revPBE predicts that rutile TaO2 (P4_2/mnm) has a density of states within about 0.2 eV of the Fermi level of 0.375 states/eV per atom. PBEsol predicts that Ti2ZrHfS8 (C222) (remark: without LO-TO splitting) has a top optical phonon of 442 cm-1. r²SCAN predicts that wurtzite InN (P6_3mc) has a volume of 15.6 Å³/atom. Experiment gives it a volume of 15.39 Å³/atom (diffraction). PBEsol gives La3CI5 (P-1) a calculated smallest direct gap of 0.267 eV.